DFT results

## ScRu2OsAlSi3 in P-1
r2SCAN results
K0: 193 GPa

## YGa₆Sb₃Se₆ in No. 186
r2SCAN+rVV10 results
crystallographic density Dx: 4.99 g/cc
energy relative to competing phases: 55 meV/atom
crystal binding energy relative to isolated atoms: 3.65 eV per atom

## Ni₂SbTe(011̄2) surface in No. 164, slab: large
r2SCAN results
adsorption energy E_ads of F at the r2SCAN level: -0.09 eV

## Al14Sb17 in R3m
HSE06 results
calculated minimum vertical gap between the valence and conduction bands: 0.94 eV
bandgap calculated with spin–orbit coupling (SOC): 0.79 eV

## CrTiO₅ in No. 62
r2SCAN+U results
E_form: -2.3 eV per atom

## Pd₃Cu(114) surface in No. 139
r2SCAN results
adsorption energy E_ads of F at the r2SCAN level: 0.13 eV

## Li₄CuGaSe₄ in No. 11
r2SCAN results
G: 19 GPa
Young modulus: 48 GPa

## Hf4Ta2TlB8Bi in C2/c
r2SCAN results
mean atomic volume: 14 Å³/atom

## PdSi9 in P-3m1
r2SCAN results
crystallographic density Dx: 3.05 g/cc
energy relative to competing phases: 27 meV/atom
crystal binding energy relative to isolated atoms: 4.69 eV per atom
electronic DOS g(EF): 0.08 per eV per atom

## YHfTaB₆ in No. 187
r2SCAN results
G: 228 GPa
Young modulus: 521 GPa

## Ba₃Fe₂O₇ in No. 68, V_{O} (q = 0), O-rich
r2SCAN+U results
formation energy: 0.9 eV

## Mn8AlSi7N16 in P-4
r2SCAN results
K0: 190 GPa

## KCu₁₅Ga₁₆Te₃₂ in No. 1, no spin
HSEsol results
mean atomic volume: 27 Å³/atom

## SrAl₂Te₂SeS in No. 160
HSE06 results
calculated bandgap energy: 2.5 eV

## MgNiSiO₄ in No. 74
HSE06 results
magnetic moment: 0.0 μ_B/atom

## MgSeO3 in Pnma
r2SCAN results
K0: 94 GPa

## Mg₃Nb₂O₈ in No. 64
r2SCAN results
energy gain on self-trapping of an excess electron: 0.90 eV
energy of the self-trapped electron level below the conduction band edge: 2.04 eV
depth of the self-trapped electron level on Nb: 2.04 eV

## Tl₂WO₆ in No. 150
r2SCAN+U results
E_form: -1.4 eV per atom

## SrCu2Al2 in I4/mmm
r2SCAN results
net transport spin polarization along the majority-spin direction: 0.00 %
smallest principal plasma frequency: 4.73 eV
intraband plasma frequency maximised over crystal directions: 6.50 eV
product of bulk resistivity and electron mean free path: 10.5 10⁻¹⁶ Ω m²
ρ × λ (best axis): 8.9 10⁻¹⁶ Ω m²
highest ρλ among the transport axes: 16.6 10⁻¹⁶ Ω m²

## lead(II) tungstate in No. 198
r2SCAN results
crystallographic density Dx: 7.49 g/cc
energy relative to competing phases: 33 meV/atom
crystal binding energy relative to isolated atoms: 5.74 eV per atom
lab value: PbWO4 (stolzite, tetragonal, I41/a): density 8.24 g/cm³ (298 K)

## InGa2O3N in C2/m
HSE06 results
E_form: -1.4 eV per atom

## BiAs3O6 in P-1
r2SCAN results
E_form: -1.3 eV per atom

## Ca₂HfO₄ in No. 26
r2SCAN results
magnetic moment: 0.0 μ_B/atom

## AlSi₂B₄O₅N₄(OH) in No. 2
r2SCAN+rVV10 results
energy gain on self-trapping of an excess electron: 0.68 eV
energy of the self-trapped electron level below the conduction band edge: 4.02 eV

## B₄AsP₃ in No. 215
r2SCAN+rVV10 results
crystallographic density Dx: 3.62 g/cc
energy relative to competing phases: 14 meV/atom
crystal binding energy relative to isolated atoms: 5.25 eV per atom

## InPaN₂ in No. 160
HSE06 results
calculated bandgap energy: 1.7 eV

## portlandite (hydrated lime)
HSE06 results
calculated bandgap energy: 6.0 eV

## beta-calcium tetraborate
G0W0 with the Bethe-Salpeter equation (from r2SCAN) results
lowest direct exciton energy (G0W0+BSE): 9.74 eV
calculated exciton binding energy included in the optical gap: 1.29 eV

## sodium niobium oxide in No. 2
PBEsol results
mean atomic volume: 14 Å³/atom
lab value: NaNbO3 (Pbcm): volume 11.88 Å³/atom (diffraction)

## KBa₂IrO₆ in No. 14
r2SCAN+rVV10 results
maximum on-site magnetic moment: 0.74 μ_B
Js: 0.00 T
magnetic energy difference ΔE = E_other − EFM (lowest-energy other order): -9 meV per magnetic atom

## Rb₂HgH₄ in No. 62
r2SCAN results
self-trapping energy of the hole polaron: 0.99 eV
energy of the self-trapped hole level above the valence band maximum: 2.33 eV

## BaSc11Zr4N16 in I4/mmm
r2SCAN results
mean atomic volume: 12 Å³/atom